Calculated properties

rev-vdW-DF2 gives a sheet of Bi2SnSe4 a nearest-neighbor distance averaged over all atoms of 2.880 Å, a geometric thickness (center to center of the outermost atoms) of 10.90 Å, a cell length a of 4.147 Å and a mean Bi-site bond distance (CN = 6) of 2.980 Å.
MACE-MPA-0 (machine-learned potential) gives tetragonal CoRuNb2 in #123 (remark: doubtful: it relaxed to a cell whose proportions differ from the given one's by over 8%) a VRH shear modulus G of 44.12 GPa, a polycrystalline Young's modulus (Hill) of 123.4 GPa, a Voigt-Reuss-Hill Poisson ratio ν_VRH of 0.398, a polycrystalline longitudinal sound velocity of 5.278 km/s, a transverse acoustic velocity vT in polycrystalline form of 2.173 km/s and a Debye temperature (elastic) of 294.5 K.
PET-OMat-S (machine-learned potential) predicts that monoclinic ordered Sn0.5Ge0.5Se2 in #14 (remark: without LO-TO splitting) has a maximum zone-center phonon frequency (no LO-TO splitting) of 234 1/cm.
PET-OMat-S (machine-learned potential) predicts that InGaN2 in P-4m2 has a bulk modulus B0 of 140 GPa.
PBEsol predicts that trigonal Si3C in #156 (under 4.5 GPa) has a calculated band-gap energy of 0.00 eV.
MACE-MPA-0 (machine-learned potential) predicts that orthorhombic AuInO in #67 has an E_f of -0.33 eV atom⁻¹.
spline MEAM (force field) gives bcc W (+2% (001) biaxial strain) an energy relative to the unstrained structure of 21.49 meV/atom and a half-trace of the in-plane stress tensor (compression negative) of 10.18 GPa.
PBE gives tetragonal VTaC2 in #123 a density of 10.33 g/cc, a nearest-neighbor distance averaged over all atoms of 2.169 Å, a cell length a of 3.079 Å, a c-axis lattice parameter of 4.338 Å and a mean V-site bond distance (CN = 6) of 2.175 Å.
HSE06@PBE gives AgBiNCl in R3m a calculated smallest direct gap of 2.121 eV.
PBE+D3(BJ) predicts that orthorhombic HgSrPBr in #25 (-1% uniaxial deformation along [010]) (remark: doubtful) has a mean electronic dielectric constant ε∞ of 7.942 and a long-wavelength refractive index n∞ averaged over polarisation directions of 2.818.
vdW-DF2 gives trigonal TiSi3C4 in #156 an electron effective mass m* of 0.83 m₀.
In the lab, unstrained HfS2 (P-3m1) shows a band gap of 2.02 eV (300 K, transmittance and thermoreflectance). PBE0@PBE gives HfS2 in Fd-3m (-1% biaxial strain in the (111) plane) a calculated band-gap energy of 2.14 eV.
PBE predicts that monoclinic Pb4MnLu in #10 has a calculated E_CBM − E_VBM over the mesh k-points only (may exceed the true Eg, taken as 0 if below 0.1 eV) of 0.00 eV.
PET-OMAD-S (machine-learned potential) predicts that HgZnSe2 in P3m1 (-0.5% biaxial strain in the (0001) plane) has an average volume per atom of 25.3 Å³/atom.
revTPSS gives NbWTe4 in P-6m2 an electronic density of states near the Fermi level (within about 0.2 eV) of 0.540 states/eV per atom.
MACE-MPA-0 (machine-learned potential) predicts that rhombohedral AuLiCl2 in #166 (under 9 GPa) has an average volume per atom of 16.8 Å³/atom.
PET-OMat-S (machine-learned potential) predicts that tetragonal ordered Cd0.5Zn0.5Te in #115 (remark: without LO-TO splitting) has a maximum zone-center phonon frequency (no LO-TO splitting) of 162 1/cm.
optB86b-vdW gives orthorhombic Ge3C2 in #44 an electronic density of states near the Fermi level (within about 0.2 eV) of 0.155 states/eV per atom.
MEAM (force field) predicts that cubic AlN in #216 (+2.4% uniaxial deformation along [111]) has an energy relative to the unstrained structure of 4.846 meV/atom and a uniaxial stress σ (positive in tension) of 6.314 GPa.
EAM (force field) predicts that Co2Ag3Cu11 in P3m1 has a lowest zone-centre optic mode frequency (negative when imaginary) of 14.56 1/cm.
SevenNet-l3i5 (machine-learned potential) gives CdZrCSe in P3m1 (-1% uniaxial strain along [0001]) (remark: without LO-TO splitting) a maximum zone-center phonon frequency (no LO-TO splitting) of 662 1/cm.
GFN1-xTB (tight binding) gives B6N5P in Cm (+2% biaxial strain in the (010) plane, other dimensions held) (remark: doubtful) an electron effective mass m* of 3.72 m₀.
When CuAl0.5Ga0.5O2 (alloy, R-3m) is measured, the band gap is 2.84 eV (optical absorption). GW (G0W0 from PBE) gives trigonal GaCu2AlO4 in #164 a calculated band-gap energy of 2.52 eV.
HSEsol predicts that orthorhombic PbTiSr2O6 in #38 (under 6 GPa) has a calculated smallest direct gap of 3.152 eV.